G0W0 from HSE06 run on molybdite (molybdic oxide), after r2SCAN+rVV10 structural relaxation finished: theoretical electronic band gap = 3.99 eV [expt.: band gap = 3.03 eV (orthorhombic, powder, UV-vis diffuse reflectance)]
DFT-HSE06 run on PtSe2 (space group P-3m1), on the r2SCAN+rVV10 structure (remark: it relaxed far from the starting structure) finished: theoretical electronic band gap = 0.00 eV [expt.: PtSe2 (1T, P-3m1): band gap = 0.62 eV (film, bilayer, scanning tunneling spectroscopy)]